Simulation summary

Sc4In3N7 (R3m) was studied in r2SCAN, where its unit-cell parameter a equals 3.240 Å, its lattice parameter c equals 55.00 Å, its theoretical density equals 6.199 g/cm³, its mean NN distance equals 2.272 Å, its minimum distance from Sc to its nearest neighbors equals 2.247 Å and its longest Sc bond length in the first coordination shell equals 2.275 Å.

Within r²SCAN-L, ordered Si$_{0.5}$Ge$_{0.1}$Sn$_{0.4}$ (#160) (at 1 GPa) is found to have a calculated electronic band gap of 0.00 eV.

Within CHGNet 0.3.0 (machine-learned potential), SnS (#87) is found to have a volume of 31.0 A^3/atom. In the lab, SnS (Pnma) shows a volume of 24.19 Å³/atom (diffraction).

V$_{2}$MnOs$_{2}$ (#107) was studied in RPA@r²SCAN, where its mixing enthalpy with respect to I4/mmm V$_{2}$Mn$_{3}$ and I4/mmm V$_{2}$Os$_{3}$ equals -70.06 meV/atom.

Within r2SCAN, HgMg$_{3}$Se$_{3}$Te (#156) is found to have an effective mass of electrons of 0.14 mₑ.

CaYCuS3 (C2/m) was studied in SevenNet-l3i5 (machine-learned potential) (remark: without LO-TO splitting), where its highest phonon wavenumber at q = 0 (without LO–TO splitting) equals 305 1/cm.

Within TM, Rb$_{2}$GeF$_{4}$Br$_{2}$ (#139) is found to have a formation energy of -2.32 eV/atom.

Ti$_{3}$Co (#194) (lattice fixed to that of Ti$_{3}$Ga) was studied in r2SCAN (remark: without LO-TO splitting), where its highest phonon wavenumber at q = 0 (without LO–TO splitting) equals 306 1/cm.